{"compound": "monoclinic ordered KMg0.5Cd0.5Br3", "space_group": "No. 12", "method": "DFT-r2SCAN", "net magnetization [Bohr magnetons per atom]": 0.00}
{"compound": "hexagonal BePtZr", "space_group": "No. 194", "system": "non-spin-polarized", "method": "DFT-r2SCAN", "theoretical density [g/cm³]": 10.39, "cohesive energy (E_coh) [eV atom⁻¹]": 5.87, "electronic density of states at the Fermi level N(EF) [per eV per atom]": 0.59}
{"compound": "β-tellurium monoiodide", "method": "r2SCAN+rVV10", "formation energy [eV atom⁻¹]": -0.09, "experiment": "TeI (α, P-1): formation enthalpy = -7.95 kJ/mol, or -0.0412 eV/atom (298.15 K, vapour pressure)"}
{"compound": "goethite (ferric oxyhydroxide)", "space_group": "No. 62", "method": "r2SCAN+U+rVV10", "maximum local moment m_max [Bohr magnetons]": 3.92, "Js [T]": 0.00, "energy of the lowest non-ferromagnetic order relative to the ferromagnetic state [meV per magnetic atom]": -162, "experiment": "ordered moment = 4.45 μB (for Fe, at 15 K, by neutron diffraction, on a powder), saturation magnetisation = 0.0025 T (α, goethite, 298 K, approximate, weak ferromagnetism of antiferromagnet)"}
{"compound": "hexagonal Sn2RuZr6", "space_group": "No. 189", "method": "a learned potential", "energy difference E_alt − E_crystal for the most stable alternative structure found by a search (both relaxed solely with a machine-learning potential) [meV atom⁻¹]": 87}
{"compound": "rhombohedral TcCoBi2O6", "space_group": "No. 146", "method": "DFT-r2SCAN", "formation energy [eV atom⁻¹]": -1.34}
{"compound": "rhombohedral ordered Rb0.5Li0.5SbO3", "space_group": "No. 148", "method": "r2SCAN+rVV10", "calculated minimum direct band gap [eV]": 2.89}
{"compound": "GaCrO3", "space_group": "R3c", "system": "double counting: following, kelvin: 600", "method": "PBEsol+DMFT at 600 K, paramagnetic", "calculated energy gap of the paramagnetic state from dynamical mean-field theory [eV]": 3.0, "largest PM-state long-lived site magnetic moment along one axis calculated with DMFT [Bohr magnetons]": 2.9, "largest equal-time local moment ⟨m_z²⟩^(1/2) from dynamical mean-field theory (DMFT) [Bohr magnetons]": 3.07}
{"compound": "BiCoF6", "space_group": "P-1", "method": "r2SCAN+U", "calculated minimum direct band gap [eV]": 1.76}
{"compound": "Na3Mn4O8", "space_group": "C2/m", "method": "DFT-r2SCAN", "formation energy [eV atom⁻¹]": -2.02}
{"compound": "tetragonal Ni4LaSrP4", "space_group": "No. 123", "system": "non-spin-polarized", "method": "DFT-r2SCAN", "bulk modulus K [GPa]": 95}
{"compound": "triclinic SbB2O4F", "space_group": "No. 1", "method": "r2SCANh", "net magnetization [Bohr magnetons per atom]": 0.00}
{"compound": "monoclinic ReW2CsSe3", "space_group": "No. 11", "method": "DFT-PBE", "V/N [Å^3/atom]": 27.0}
{"compound": "cubic GaZnMn6C2", "space_group": "No. 225", "method": "DFT-r2SCAN", "Js [T]": 0.00, "spin polarization ratio at the Fermi energy (absolute value) [%]": 0.0, "energy of the lowest non-ferromagnetic order relative to the ferromagnetic state [meV per magnetic atom]": -30}
{"compound": "Rb2BaCrBr6", "space_group": "P-1", "method": "r2SCAN+rVV10", "theoretical density [g/cm³]": 4.11, "energy above the lowest-energy combination of other phases [meV atom⁻¹]": 34, "cohesive energy (E_coh) [eV atom⁻¹]": 3.50}
{"compound": "monoclinic Mg3LuTlS5", "space_group": "No. 10", "method": "HSE06 with spin-orbit coupling", "HSE06 direct–fundamental gap difference including SOC [eV]": 0.00, "HSE06 band gap reduction due to spin-orbit coupling [eV]": 0.14}